- tetragonal lanthanum oxide chloride: PBE mean atomic volume 19.9 Å³/atom [experiment: volume 19.47 Å³/atom (293 K, diffraction)]
- SnReSe4 (space group P2/m), at 1 GPa: rev-vdW-DF2 mean atomic volume 22.4 Å³/atom
- EuZnGe (space group Immm, No. 71): PBEsol mean atomic volume 21.4 Å³/atom
- AgCo (space group R-3m, No. 166): PET-OMat-S (machine-learned potential) mean atomic volume 14.5 Å³/atom
- Sc2SeTe2 (space group R3m): PBE+D3(BJ) mean atomic volume 26.9 Å³/atom
- SnGe₄Si (space group P3m1, No. 156): PET-OMat-S (machine-learned potential) mean atomic volume 25.2 Å³/atom
- Mg₂Zn₂Si₄P₃N₅ (space group P1, No. 1), uniaxially strained by -1% along [100]: PET-OMat-S (machine-learned potential) mean atomic volume 13.8 Å³/atom
- HfTiO4 (space group P-421m), +1.2% biaxial strain in the (001) plane: SevenNet-0 (machine-learned potential) mean atomic volume 11.9 Å³/atom
- Y₄AsO₄Cl (space group P2/m, No. 10): PBE mean atomic volume 17.4 Å³/atom
- TiCrO3F2 (space group Cmcm): PBE+U mean atomic volume 13.9 Å³/atom
- periclase (magnesium monoxide), uniaxially strained by -1.5% along [111]: PET-MAD-S 1.6 (machine-learned potential) mean atomic volume 9.2 Å³/atom [experiment: unstrained MgO (Fm-3m): volume 9.34 Å³/atom (diffraction)]
- Ti₂AlN (space group P6₃/mmc, No. 194): PBEsol mean atomic volume 12.9 Å³/atom
- Al₄Se₃S (space group P3m1, No. 156): PBE+D3(BJ) mean atomic volume 23.8 Å³/atom
- Ag₂ClI (space group Amm2, No. 38): LDA (remark: doubtful: it relaxed to a cell whose proportions differ from the given one's by over 8%) mean atomic volume 21.6 Å³/atom
- Al₄PAs₃ (space group Amm2, No. 38), -2.4% (001) biaxial strain: MACE-MPA-0 (machine-learned potential) mean atomic volume 22.2 Å³/atom
- Mn₂SiO₄ (dimanganese silicate) (space group Fd-3m, No. 227): PBEsol (remark: not the ground state) mean atomic volume 10.5 Å³/atom [experiment: Mn2SiO4 (Pnma): volume 11.62 Å³/atom (diffraction)]